Q: What does rVV10 give for SrLaAgSe3 (space group Cmcm)?
A: The computed maximum bandgap in the neighbourhood of the Fermi energy is 1.625 eV and the computed E_gap (HOMO-LUMO) is 1.625 eV.

Q: What does HSE06 give for neutral Va_O (site 1 of 2) in MgY2HfO6 (space group R3) (simulation box of 40 atoms)?
A: The computed maximum bandgap in the neighbourhood of the Fermi energy is 3.555 eV and the computed E_gap (HOMO-LUMO) is 2.428 eV.

When undoped ZnSnSb2 (chalcopyrite, I-42d) is measured, the band gap is 0.4 eV (298 K).
Task: estimate the HSE06 result for Si_Sn in chalcopyrite-type ZnSnSb2 (on 1 of 8 sublattice sites).
Answer: computed maximum bandgap in the neighbourhood of the Fermi energy 0.518 eV and computed E_gap (HOMO-LUMO) 0.518 eV

In the lab, undoped SnO2 (P42/mnm) shows a band gap of 3.6 eV (bulk).
Task: estimate the DD-RSH-CAM+SOC result for Se_O in rutile SnO2 (12.5% Se doping).
Answer: computed maximum bandgap in the neighbourhood of the Fermi energy 1.589 eV and computed E_gap (HOMO-LUMO) 1.589 eV

Experimentally, undoped AgAlS2 (I-42d) has a band gap of 3.19 eV (single crystal, 300 K, thermoreflectance).
Task: estimate the r2SCAN result for Zn_Ag in AgAlS2 (space group P3m1) (on 1 of 9 sublattice sites).
Answer: computed maximum bandgap in the neighbourhood of the Fermi energy 2.219 eV and computed E_gap (HOMO-LUMO) 0.000 eV

Q: What does HSE06 give for a neutral S vacancy in BaSO4 (space group Pnma) (48-atom cell) (remark: doubtful)?
A: The computed maximum bandgap in the neighbourhood of the Fermi energy is 3.257 eV.

Q: What does HSE12s give for In3Ga3P5As (space group Pm)?
A: The computed maximum bandgap in the neighbourhood of the Fermi energy is 1.292 eV and the computed E_gap (HOMO-LUMO) is 1.292 eV.

Q: What does HSE06 give for SrCaSi (space group F-43m)?
A: The computed maximum bandgap in the neighbourhood of the Fermi energy is 0.937 eV and the computed E_gap (HOMO-LUMO) is 0.937 eV.

Task: estimate the HSE06 result for P substituting for C (site 3 of 3) in Si6C5Ge (space group C222) (1 in 20).
Answer: computed maximum bandgap in the neighbourhood of the Fermi energy 0.666 eV and computed E_gap (HOMO-LUMO) 0.000 eV

Experiment gives Ta2O5 (phase not stated) a band gap of 4.0 eV (n-type).
Task: estimate the AM05 result for Au_Ta in Ta2O5 (space group Cmmm) (on 1 of 8 sublattice sites) (remark: doubtful).
Answer: computed maximum bandgap in the neighbourhood of the Fermi energy 0.521 eV

Q: What does B1WC give for S_O (site 1 of 4) in Hf3SnO8 (space group P2) (on 1 of 16 sublattice sites)?
A: The computed maximum bandgap in the neighbourhood of the Fermi energy is 3.779 eV and the computed E_gap (HOMO-LUMO) is 3.779 eV.

Task: estimate the r2SCAN result for neutral Ca_i in CaIn2TiO6 (space group R3) (simulation box of 40 atoms).
Answer: computed maximum bandgap in the neighbourhood of the Fermi energy 3.189 eV and computed E_gap (HOMO-LUMO) 0.000 eV